DFT results

MnTe (Cmcm) | DFT (PBEsol) | V/N 20.7 Å³/atom [experimental value: MnTe (P63/mmc): volume = 26.62 Å³/atom (diffraction)]
wurtzite GaSb (P63mc) | PBE+D3(BJ) | V/N 28.8 Å³/atom
RuCuAl₄ (P4/nmm, No. 129), +2% biaxial (001) strain at constant perpendicular cell length | DFT (PBEsol) | DOS within ~0.4 eV of E_F 0.436 states/eV per atom
LiGaO2 (P4/mmm) | DFT-LDA | E_form -2.16 eV/atom
HfSiTe (P4/nmm) | PBE+D3(BJ) | DOS within ~0.2 eV of E_F 0.173 states/eV per atom
SrHfP₂ (R3̄m, No. 166) | SevenNet-l3i5 (machine-learned potential) | V/N 22.9 Å³/atom
Hg₂Zn₂S₃Se (P3m1, No. 156) | r2SCAN meta-GGA | elastic stiffness coefficient c33 126.1 GPa | elastic stiffness coefficient c44 18.70 GPa | Hill-averaged Poisson ratio 0.344 | speed of sound (longitudinal, polycrystalline) 3.788 km/s | v_t (polycrystal) 1.847 km/s | Θ_D (elastic) 215.9 K
delta-MoN (P63mc) | DFT (PBEsol) (remark: doubtful: the average over energy may be far from the value at the Fermi level itself, and can even change the other way) | DOS within ~0.4 eV of E_F 0.400 states/eV per atom
TiAl₃O₆ (R3, No. 146) | vdW-DF-cx | net magnetization 0.10 μB/atom
Ga₄S₃Te₃ (Immm, No. 71) | DFT-LDA | E_form -0.23 eV/atom
Zn3STe2 (C222), -1.2% biaxial strain in the (001) plane | DFT (PBEsol) | V/N 24.4 Å³/atom
KLiH2S2 (P-4m2), at 8 GPa | DFT (PBEsol) | V/N 14.3 Å³/atom
3C-SiC (F-43m), -1% biaxial strain in the (111) plane | PET-OMat-S (machine-learned potential) | V/N 10.3 Å³/atom [experimental value: unstrained SiC (F-43m): volume = 10.35 Å³/atom (diffraction)]
GeGa2Te4 (I-4m2), on the lattice of GeSc2Te4 | PET-MAD-S 1.6 (machine-learned potential) (remark: without LO-TO splitting) | ω_max(Γ) 180 1/cm
NaScI₄, 2D form | DFT (PBEsol) | avg. NN distance r_NN 2.902 Å | thickness excluding van der Waals radii 3.373 Å | lattice parameter a 4.192 Å | unit-cell edge length b 7.717 Å | average of the 6 shortest interatomic distances from the Sc site 2.885 Å
ZrSnS₄ (P3m1, No. 156) | DFT (PBE) | theoretical min. direct gap 1.647 eV
TiVN₂ (Pmm2, No. 25), (010) plane strained biaxially by +2% | GFN1-xTB (tight binding) | E(ε) − E(0) 8.331 meV/atom | mean in-plane normal stress in the tension-positive convention 7.085 GPa
Ga₆NP₅ (C222, No. 21) | DFT-LDA | theoretical band-gap energy 0.67 eV
K₆HgTe₄ (P6₃mc, No. 186) | PBE+D3(BJ) | directional harmonic mean hole mass ⟨1/m_h*⟩⁻¹ 0.763 m0
In (Im3̄m, No. 229) | LDA+SOC | DOS within ~0.2 eV of E_F 0.447 states/eV per atom | average v_F 14.85 10⁵ m/s
GaN (P63/mmc), at 1.5 GPa | GLLB-SC | theoretical min. direct gap 2.830 eV [experimental value: GaN (wurtzite, P63mc) at ambient pressure: band gap = 3.39 eV (298 K)]
spinel ZnNi₂O₄ | AM05 | DOS within ~0.4 eV of E_F 0.573 states/eV per atom | spin polarisation of the electronic states near the Fermi level 72.35 % | largest on-site spin moment 0.731 μB
TiO₂ (P3₂21, No. 154) | SevenNet-l3i5+D3(BJ) (machine-learned potential) | V/N 16.9 Å³/atom [experimental value: TiO2 (P42/mnm): volume = 10.41 Å³/atom (diffraction)]
Ga₂SeS (P6₃mc, No. 186), ε_[11̄00] = +2%, uniaxial | PBE+D3 | electron effective mass 0.14 m0
InGa₃C₃ (P6̄m2, No. 187) | DFT (PBEsol) | theoretical band-gap energy 0.00 eV
hcp Ni (P6₃/mmc, No. 194) | r2SCAN meta-GGA | net magnetization 0.70 μB/atom [experimental value: Ni (fcc, Fm-3m): saturation moment per atom = 0.61 μB (298 K)]
Mg₂PtPd (Fm3̄m, No. 225), ε_[111] = +1%, uniaxial | DFT (PBEsol) | DOS within ~0.2 eV of E_F 0.367 states/eV per atom | average v_F 7.667 10⁵ m/s
InGa₆YN₈ (P4̄2m, No. 111) | GFN1-xTB (tight binding) | bulk modulus 95 GPa
PdNi₇ (P2/m, No. 10) | MACE-MPA-0 (machine-learned potential) (remark: without LO-TO splitting) | ω_max(Γ) 288 1/cm
SrRh₂ (Fd3̄m, No. 227) | PET-OMat-S (machine-learned potential) | frequency of the lowest Γ-point optical mode (negative values denote imaginary frequencies) 66.53 1/cm
Pt₃Fe (Pm3̄m, No. 221), in the unit cell of Ni₃Fe | r2SCAN meta-GGA | net magnetization 0.98 μB/atom [experimental value: unstrained Pt3Fe (disordered, Fm-3m): saturation moment per atom = 1 μB (disordered by plastic deformation, 24.9 at.% Fe)]
Ga₅AlP₂As₄ (R3, No. 146), at 6 gigapascals | DFT (PBE) | V/N 21.3 Å³/atom